Simulation summary

cementite (Fe$_{3}$C) (space group Pnma, #62) by DFT-PBE → spin moment per Fe atom 1.86 μB
B20 FeGe (space group P213) by DFT-PBEsol → spin moment per Fe atom 1.09 μB; vs experimental value: ordered moment 1 μB (for Fe)
FeSi2 (space group Cmce) by B3LYP → spin moment per Fe atom 0.00 μB
full-Heusler Fe$_{2}$VSn by BEEF-vdW → spin moment per Fe atom 1.71 μB, spin moment per V atom 0.00 μB